O4SiZn2 (space group I-42d); LC-ωPBE; calculated largest Eg near the Fermi energy: 10.33 eV; calculated gap between the highest occupied and lowest unoccupied levels: 10.33 eV [experiment: O4SiZn2 (willemite, R-3): band gap = 5.4 eV]
In2SeS (space group P3m1); HSE06+D3; calculated largest Eg near the Fermi energy: 1.441 eV; calculated gap between the highest occupied and lowest unoccupied levels: 1.441 eV
thortveitite-type Ge2O7Sc2 (space group C2/m), tin on the germanium site, site fraction 1/6; MS-B86bl; calculated largest Eg near the Fermi energy: 4.476 eV; calculated gap between the highest occupied and lowest unoccupied levels: 4.476 eV
K3Na3Pt3SbTe5 (space group Cm), pair in the middle configuration; r2SCAN (remark: doubtful); calculated largest Eg near the Fermi energy: 0.415 eV
AgGaSe3Zn (space group Cm), neutral antisite gallium on the silver sublattice, 36-atom supercell; HSE06; calculated largest Eg near the Fermi energy: 1.314 eV; calculated gap between the highest occupied and lowest unoccupied levels: 1.314 eV
HfTiGe2O8 (space group Pm), N substituting for O (site 7 of 8), 1 in 32; DD-PBE0; calculated largest Eg near the Fermi energy: 3.657 eV; calculated gap between the highest occupied and lowest unoccupied levels: 3.657 eV; total spin magnetic moment of the cell: 1 μ_B; highest spin moment of any atom: 0.725 μ_B
AuBi2K5 (space group R-3m); HSE06; calculated largest Eg near the Fermi energy: 0.810 eV; calculated gap between the highest occupied and lowest unoccupied levels: 0.810 eV
NaRhSe2 (space group R-3m); HSE06; calculated largest Eg near the Fermi energy: 1.642 eV; calculated gap between the highest occupied and lowest unoccupied levels: 1.642 eV
Tl2Sn2S3 (space group C2/c); optB86b-vdW; calculated largest Eg near the Fermi energy: 0.754 eV; calculated gap between the highest occupied and lowest unoccupied levels: 0.754 eV
GaInN3Sc (space group P-3m1); DD-r2SCANH; calculated largest Eg near the Fermi energy: 2.854 eV; calculated gap between the highest occupied and lowest unoccupied levels: 2.854 eV
BaCu3O4 (space group Cmmm); HSE06 (remark: doubtful); calculated largest Eg near the Fermi energy: 2.629 eV; calculated gap between the highest occupied and lowest unoccupied levels: 2.629 eV; highest spin moment of any atom: 0.647 μ_B
Sb2SnTe4 (space group R-3m); B3PW91; calculated largest Eg near the Fermi energy: 0.888 eV; calculated gap between the highest occupied and lowest unoccupied levels: 0.888 eV
InS (space group Pnnm), calcium on the indium site, site fraction 1/16; HSE06; calculated largest Eg near the Fermi energy: 1.239 eV; calculated gap between the highest occupied and lowest unoccupied levels: 1.239 eV; total spin magnetic moment of the cell: 1 μ_B; highest spin moment of any atom: 0.159 μ_B [experiment: undoped InS (β, orthorhombic, Pnnm): band gap = 2.07 eV (indirect)]
Al2Fe (space group Fddd), manganese on the iron site, site fraction 1/16; r2SCAN+rVV10 (remark: doubtful: the moment doesn't fit the electron count, so bands are partly filled on this k-mesh); calculated largest Eg near the Fermi energy: 0.253 eV; calculated gap between the highest occupied and lowest unoccupied levels: 0.000 eV
AuInCr4S8 (space group F-43m); HSE06; calculated largest Eg near the Fermi energy: 0.952 eV; calculated gap between the highest occupied and lowest unoccupied levels: 0.952 eV; highest spin moment of any atom: 2.992 μ_B
CsLi2YBr6 (space group P1), Cd substituting for Li (site 2 of 2), 1 in 6; r2SCAN; calculated largest Eg near the Fermi energy: 2.353 eV; calculated gap between the highest occupied and lowest unoccupied levels: 0.889 eV
O7P2V (space group C2/c), iron on the vanadium site, site fraction 1/4; PBEsol; calculated largest Eg near the Fermi energy: 0.622 eV; calculated gap between the highest occupied and lowest unoccupied levels: 0.000 eV
Hf4ZrSe10 (space group C2/m); HSE06+D3(BJ); calculated largest Eg near the Fermi energy: 1.116 eV; calculated gap between the highest occupied and lowest unoccupied levels: 1.116 eV
Ga3In2N5 (space group Imm2); HSE06; calculated largest Eg near the Fermi energy: 1.659 eV; calculated gap between the highest occupied and lowest unoccupied levels: 1.659 eV [experiment: Ga3In2N5 (alloy, P63mc): band gap = 2.05 eV (film, optical transmission)]
AgF4Rh (space group P21/c); DD-PBE0; calculated largest Eg near the Fermi energy: 2.684 eV; calculated gap between the highest occupied and lowest unoccupied levels: 2.684 eV
CdMgSe8Zn6 (space group P-4m2); PBEsol; calculated largest Eg near the Fermi energy: 1.208 eV; calculated gap between the highest occupied and lowest unoccupied levels: 1.208 eV
AlGaN4Sc2 (space group Pm); DD-RSH-CAM; calculated largest Eg near the Fermi energy: 4.387 eV; calculated gap between the highest occupied and lowest unoccupied levels: 4.387 eV
S2Si (space group P21/c); HSE06+D3(BJ); calculated largest Eg near the Fermi energy: 3.920 eV; calculated gap between the highest occupied and lowest unoccupied levels: 3.920 eV
PtS (space group P42/mmc); LDA; calculated largest Eg near the Fermi energy: 0.294 eV; calculated gap between the highest occupied and lowest unoccupied levels: 0.294 eV [experiment: optical gap = 0.8 eV (tetragonal, B17, polycrystal)]
Al4As5In4P3 (space group Cm), cadmium on the indium site (site 2 of 4), site fraction 1/8; r2SCAN; calculated largest Eg near the Fermi energy: 1.267 eV; calculated gap between the highest occupied and lowest unoccupied levels: 0.000 eV
LiNbO3-type ZnGeO3 (space group R3c), Se substituting for Ge, 1 in 8; HSE06; calculated largest Eg near the Fermi energy: 3.212 eV; calculated gap between the highest occupied and lowest unoccupied levels: 3.212 eV
double perovskite Ba2InO6Ta; PBEsol; calculated largest Eg near the Fermi energy: 4.318 eV; calculated gap between the highest occupied and lowest unoccupied levels: 4.318 eV
CaO4Y2 (space group Fd-3m), vanadium on the yttrium site, site fraction 1/16; HSE06 (remark: doubtful); calculated largest Eg near the Fermi energy: 3.361 eV
Ni2O7PV (space group Cm), chromium on the nickel site, site fraction 1/6; HSE06; calculated largest Eg near the Fermi energy: 2.340 eV; calculated gap between the highest occupied and lowest unoccupied levels: 2.340 eV; total spin magnetic moment of the cell: 14 μ_B
Ag2AsNaO4 (space group I-42m), silicon on the arsenic site, site fraction 1/4; DD-r2SCANH (remark: doubtful: a hybrid seldom loses a moment, so this one has probably kept a false state from its start); calculated largest Eg near the Fermi energy: 2.347 eV; calculated gap between the highest occupied and lowest unoccupied levels: 0.000 eV; total spin magnetic moment of the cell: 0.000 μ_B; highest spin moment of any atom: 0.000 μ_B
GeLi2O4Zn (space group Pmn21), neutral vacancy on the lithium sublattice, 32-atom supercell; PBEsol; calculated largest Eg near the Fermi energy: 3.027 eV; calculated gap between the highest occupied and lowest unoccupied levels: 0.000 eV
C4O4Pb (space group I41/amd); HISS; calculated largest Eg near the Fermi energy: 5.170 eV; calculated gap between the highest occupied and lowest unoccupied levels: 5.170 eV